Computed values

In₂Pd [I4/mcm, #140], under biaxial strain of +1.6% in the (100) plane by GGA-PBEsol -> volume 20.3 Å³/atom
ordered AlP₀.₅As₀.₅ [R-3m, #166], +2.4% biaxial strain parallel to (0001), zero out-of-plane strain by GGA-PBEsol (remark: without LO-TO splitting) -> top optical phonon 329 cm-1
ordered Ti₂CoAl₂.₅Ga₀.₅ [I4/mmm, #139] by r²SCAN -> density 4.943 g/cm³, mean distance to the nearest neighbour 2.634 Å, lattice constant a 4.003 Å, lattice constant c 21.56 Å, mean distance from Al to its 4 nearest neighbours 2.519 Å, mean distance from Ga to its 4 nearest neighbours 2.825 Å
RhW [P4/mmm, #123] by LDA -> volume 14.2 Å³/atom
Au₂RuZr [P4/mmm, #123] by HSE -> density of states within about 0.2 eV of the Fermi level 0.154 states/eV per atom, mean Fermi velocity 4.451 10⁵ m/s
RhLiAgNaH₆ [P3m1, #156] by OFR2 -> mean electron mass 0.56 m_e
SnAlCuSe₄ [I-4, #82], under biaxial strain of -1% in the (001) plane by LDA -> volume 23.3 Å³/atom
SnMoS4 [Cm], +4.5% biaxial strain in the (100) plane by rVV10 -> theoretical band gap 0.00 eV
Sr2LuFeO6 [Fm-3m] by MACE-MPA-0 (machine-learned potential) (remark: not the ground state) -> longitudinal speed of sound in a polycrystal 5.705 km/s, transverse speed of sound in a polycrystal 3.158 km/s, elastic Debye temperature 442.6 K
ordered In₀.₅Ga₀.₅As [Pmc2₁, #26] by r²SCAN -> volume 25.5 Å³/atom
Ca4TaSbN6 [C2] by EV93 (remark: doubtful) -> mean electron mass 0.64 m_e
Zr₄BN₃ [Pm-3m, #221] by PET-MAD-S 1.6 (machine-learned potential) -> volume 12.7 Å³/atom
Pd2CuSn2 [P-3m1], on the lattice of Pd2AgSn2 by GGA-PBEsol -> density of states within about 0.2 eV of the Fermi level 0.306 states/eV per atom
ordered CuBS₀.₅TeSe₀.₅ [C2, #5] by TPSSh -> theoretical band gap 1.51 eV
PCl2Br [P1] by HSE06+D3(BJ) -> energy of formation -0.72 eV/atom
Zn3Al2S5Se [R3], -1.5% biaxial strain in the (0001) plane by GGA-PBEsol -> static permittivity 8.7
In4N3Sb [Pmm2] by HSE -> volume 18.9 Å³/atom
roquesite (copper indium disulfide) by vdW-DF2 -> energy of formation -0.62 eV/atom; vs expt.: formation enthalpy = -222 kJ/mol, or -0.574 eV per atom (give or take 0.034, from 902 to 1,110 K, by Knudsen-cell mass spectrometry)
NbRb₃SeTe₃ [R3m, #160] by r²SCAN -> static permittivity 8.4
Mo2Ag2Cu [I4mm], at 8 GPa by r²SCAN -> lowest optical phonon at the zone centre (negative if imaginary) 86.60 cm⁻¹
BaAg2SiS4 [I222] by SevenNet-0 (machine-learned potential) -> volume 23.9 Å³/atom
ordered Zn₀.₅Cd₀.₅Se₀.₅Te₀.₂₅S₀.₂₅ [P1, #1] by r²SCAN -> mean electron mass 0.12 m_e
TlBa₂AgI₆ [R3, #146] by PET-MAD-S 1.6 (machine-learned potential) -> lowest optical phonon at the zone centre (negative if imaginary) 27.24 cm⁻¹
Cd₃BeS₄ [P-43m, #215], under biaxial strain of +1% in the (001) plane by r²SCAN -> energy relative to the unstrained cell 0.958 meV/atom, mean in-plane stress, positive in tension 0.686 GPa